Simulation summary

MACE-MPA-0+D3(BJ) (machine-learned potential) predicts that monoclinic ordered H2Mg0.5Zn0.5O2 (C2/m) has a ΔH_f of -1.63 eV/atom. GGA-PBEsol gives rhombohedral In2Ga5P5As2 (R3m) (remark: doubtful: it includes the strain energy of another functional's geometry) a ΔH_f of -0.27 eV/atom. GGA-PBEsol predicts that monoclinic In6PNAs2Sb2 (Cm) has a ΔH_f of -0.02 eV/atom. r2SCAN meta-GGA predicts that monoclinic ordered In0.6Ga0.2Al0.2P0.4As0.6 (Cm) has a ΔH_f of -0.44 eV/atom. PBE+D3(BJ) gives trigonal Al3PAsSb (P3m1) a ΔH_f of -0.30 eV/atom. GGA-PBE gives α-Pt2Si a ΔH_f of -0.72 eV/atom. Experiment gives it a formation enthalpy of -190 kJ/mol (298.15 K, calorimetry). GGA-PBE predicts that Zr2AlRu3 (P-3m1) has a ΔH_f of -0.72 eV/atom. MACE-MPA-0 (machine-learned potential) predicts that orthorhombic Mg12Co5Ni (C222) has a ΔH_f of 0.00 eV/atom. BLYP gives cubic ordered PbSe0.25S0.75 (Pm-3m) a ΔH_f of -0.61 eV/atom. MACE-MPA-0 (machine-learned potential) gives orthorhombic Hf3AlN (Cmcm) a ΔH_f of -0.98 eV/atom. PBE+D3(BJ) predicts that trigonal ordered HfSeTe0.75S0.25 (P3m1) has a ΔH_f of -1.17 eV/atom. GGA-PBEsol predicts that monoclinic Ge7Si5 (C2) has a ΔH_f of 0.01 eV/atom.